{"formula": "MoP2", "sg": "Cmc21", "case": "-1% uniaxial strain along [100]", "xc": "r2SCAN", "remark": "without LO-TO splitting", "highest zone-center phonon [cm⁻¹]": 535}
{"formula": "Pt2Mo-type MoNi₂", "xc": "PBEsol", "remark": "without LO-TO splitting", "highest zone-center phonon [cm⁻¹]": 260}
{"formula": "chalcopyrite CuAlS2", "sg": "I-42d", "case": "+3% biaxial strain in the (110) plane", "xc": "HISS", "remark": "without LO-TO splitting", "highest zone-center phonon [cm⁻¹]": 436, "experimental value": "unstrained CuAlS2 (I-42d): highest zone-centre phonon 446 cm⁻¹ (single crystal, 300 K, Raman scattering)"}
{"formula": "Ta₃Pd₂", "sg": "I4/mmm", "case": "-2% (001) biaxial strain", "xc": "PBEsol", "remark": "without LO-TO splitting", "highest zone-center phonon [cm⁻¹]": 192}
{"formula": "Sc₂Ag₂C", "sg": "R3̄m", "xc": "PET-OMat-S (machine-learned potential)", "remark": "without LO-TO splitting", "highest zone-center phonon [cm⁻¹]": 484}
{"formula": "zinc-blende InP", "sg": "F-43m", "case": "+1.8% shear strain between [001] and [110]", "xc": "r2SCAN", "remark": "without LO-TO splitting", "highest zone-center phonon [cm⁻¹]": 298, "experimental value": "unstrained InP (zinc blende (B3), F-43m): highest zone-centre phonon 306.9 cm⁻¹ (confocal micro-Raman)"}
{"formula": "Sn₃SSe₂", "sg": "C2/c", "xc": "PET-OMAD-S (machine-learned potential)", "remark": "without LO-TO splitting", "highest zone-center phonon [cm⁻¹]": 166}
{"formula": "WTa₂Al", "sg": "P4₂/mmc", "xc": "EAM (force field)", "remark": "without LO-TO splitting", "highest zone-center phonon [cm⁻¹]": 268}
{"formula": "In₂Al₃P₅", "sg": "I4̄m2", "case": "P = 1 GPa", "xc": "GFN1-xTB (tight binding)", "remark": "without LO-TO splitting", "highest zone-center phonon [cm⁻¹]": 393}
{"formula": "ScPt2Zn", "sg": "I4/mmm", "xc": "MACE-MPA-0 (machine-learned potential)", "remark": "without LO-TO splitting", "highest zone-center phonon [cm⁻¹]": 247}
{"formula": "Mg₃Y₆Cu₂Ni", "sg": "Cmmm", "xc": "r2SCAN", "remark": "without LO-TO splitting", "highest zone-center phonon [cm⁻¹]": 222}
{"formula": "Ta₂NbWO₆", "sg": "R3", "xc": "r2SCAN", "remark": "without LO-TO splitting", "highest zone-center phonon [cm⁻¹]": 598}
{"formula": "AuGeAs₂", "sg": "C2/m", "xc": "PET-OMAD-S (machine-learned potential)", "remark": "without LO-TO splitting", "highest zone-center phonon [cm⁻¹]": 221}
{"formula": "L21 NbCo₂Al", "xc": "SevenNet-0 (machine-learned potential)", "remark": "without LO-TO splitting", "highest zone-center phonon [cm⁻¹]": 225}
{"formula": "Mn₃Si", "sg": "Pm3̄m", "xc": "HSE06", "remark": "doubtful; without LO-TO splitting", "highest zone-center phonon [cm⁻¹]": 247}
{"formula": "ZrAl3-type Pd₃In", "xc": "PET-MAD-S 1.6 (machine-learned potential)", "remark": "without LO-TO splitting", "highest zone-center phonon [cm⁻¹]": 196}
{"formula": "Sc₄B₂SbTe", "sg": "P6̄m2", "xc": "PBEsol", "remark": "without LO-TO splitting", "highest zone-center phonon [cm⁻¹]": 524}
{"formula": "SnZn₃Se₃Te", "sg": "R3m", "xc": "PET-MAD-S 1.6 (machine-learned potential)", "remark": "without LO-TO splitting", "highest zone-center phonon [cm⁻¹]": 215}
{"formula": "RuNiZn₂", "sg": "P4/mmm", "xc": "r2SCAN", "remark": "without LO-TO splitting", "highest zone-center phonon [cm⁻¹]": 247}
{"formula": "Au₂In₂Sb", "sg": "P3̄m1", "case": "-4.5% [112̄0] uniaxial strain, lateral dimensions fixed", "xc": "PBEsol", "remark": "without LO-TO splitting", "highest zone-center phonon [cm⁻¹]": 154}
{"formula": "alpha-SeO₂", "case": "-3% (001) biaxial strain", "xc": "r²SCAN+D3(BJ)", "remark": "without LO-TO splitting", "highest zone-center phonon [cm⁻¹]": 946}
{"formula": "In4GaP3As2", "sg": "R3m", "case": "+1.5% uniaxial strain along [11-20]", "xc": "r2SCAN", "remark": "without LO-TO splitting", "highest zone-center phonon [cm⁻¹]": 334}
{"formula": "β-C₂H₂O₄", "case": "P = 4 GPa", "xc": "PBEsol+D3", "remark": "without LO-TO splitting", "highest zone-center phonon [cm⁻¹]": 1958}
{"formula": "Ta₂V₃Co", "sg": "R3̄m", "xc": "r2SCAN", "remark": "without LO-TO splitting", "highest zone-center phonon [cm⁻¹]": 383}
{"formula": "TaNbMoPd", "sg": "F4̄3m", "xc": "MACE-MPA-0 (machine-learned potential)", "remark": "without LO-TO splitting", "highest zone-center phonon [cm⁻¹]": 181}
{"formula": "cubic perovskite SrSiO₃", "xc": "rigid-ion Morse (force field)", "remark": "without LO-TO splitting", "highest zone-center phonon [cm⁻¹]": 778}
{"formula": "BaAg₂Si₂", "sg": "I4/mmm", "case": "in the BaAg₂Ge₂ lattice", "xc": "r2SCAN", "remark": "without LO-TO splitting", "highest zone-center phonon [cm⁻¹]": 321}
{"formula": "ReFeB₂", "sg": "Amm2", "case": "in the MnFeB₂ lattice", "xc": "PBEsol", "remark": "without LO-TO splitting", "highest zone-center phonon [cm⁻¹]": 862}
{"formula": "CdHe₂TiF₆", "sg": "Fm3̄m", "xc": "r²SCAN+D3(BJ)", "remark": "without LO-TO splitting", "highest zone-center phonon [cm⁻¹]": 670}
{"formula": "B2NP", "sg": "Pmn21", "xc": "PET-OMat-S (machine-learned potential)", "remark": "without LO-TO splitting", "highest zone-center phonon [cm⁻¹]": 985}
{"formula": "Mg3BN3", "sg": "P63/mmc", "case": "+3% uniaxial strain along [1-100], other dimensions held", "xc": "r2SCAN", "remark": "without LO-TO splitting", "highest zone-center phonon [cm⁻¹]": 1830}
{"formula": "MgCdSe₂", "sg": "Pmn2₁", "xc": "HSE06", "remark": "without LO-TO splitting", "highest zone-center phonon [cm⁻¹]": 278}